Simulation summary

Calculations on monoclinic tungsten diphosphide (space group #12) with PBEsol+SOC yield a calculated electronic band gap of 0.00 eV. As measured, WP2 (Cmc21) has a band gap of 0 eV (a metal, no gap).

Calculations on trigonal ordered CuIn0.5Ga0.5O2 (space group #164) with GW (G0W0 from PBE) yield a calculated electronic band gap of 1.39 eV.

Calculations on cubic diiron phosphide (space group #225) with r²SCAN yield a D(E) averaged from about 0.2 eV below to about 0.2 eV above E_F of 0.984 states/eV per atom, an average Fermi velocity of 2.966 10⁵ m/s, a spin polarization around the Fermi energy of -73.42 % and a maximum site-projected spin moment of 1.372 μB. Measurements on Fe2P (P-62m) find an ordered moment of 0.92 μB (single crystal, for Fe, 77 K, polarized neutron diffraction at liquid-nitrogen temperature).

With MACE-MPA-0 (machine-learned potential), we obtain for orthorhombic ordered WGe0.2Si1.8 (space group #42) a B_0 of 298 GPa.

With GFN1-xTB (tight binding), we obtain for orthorhombic B3N2P (space group #44) a conduction-band effective mass of 0.65 mₑ.

Calculations on tetragonal MgAg2GeTe4 (space group #82) with HSE06@PBE (remark: doubtful: the step to a band edge, which was taken from another method's bands, may not hold here) yield a calculated electronic band gap of 0.97 eV.

With GGA-PBEsol, we obtain for monoclinic TiW (space group #11) (biaxial ε_∥ = +1%, (001) plane) a distance from tungsten to the furthest atom in its first coordination sphere of 3.249 Å and an out-of-plane strain ε_⊥ for the (001) orientation of -1.135 %.

Calculations on tetragonal ordered Cs0.5Na0.5Os2O6 (space group #119) with GGA-PBE yield a D(E) averaged from about 0.4 eV below to about 0.4 eV above E_F of 0.540 states/eV per atom.

With LDA, we obtain for monoclinic ordered Mg0.25Cd0.5Hg0.25Te (space group #6) a directionally averaged hole effective mass (harmonic mean) of 0.133 mₑ.

Calculations on trigonal Re3VS5Se3 (space group #156) with GGA-PBE yield a D(E) averaged from about 0.4 eV below to about 0.4 eV above E_F of 0.743 states/eV per atom and a maximum site-projected spin moment of 0.000 μB.

Calculations on wurtzite cadmium(II) telluride (+0.5% strain applied along the [1-100] axis) with GGA-PBE yield an atomic volume of 36.5 Å³/atom. In experiments on unstrained CdTe (F-43m), the volume is 34.01 Å³/atom (diffraction).

Calculations on β-cristobalite silicon(IV) oxide (space group #227) (biaxial ε_∥ = -0.5%, (111) plane) with GGA-PBEsol yield an atomic volume of 17.0 Å³/atom. Measurements on unstrained SiO2 (Fd-3m) find a volume of 15.04 Å³/atom (diffraction).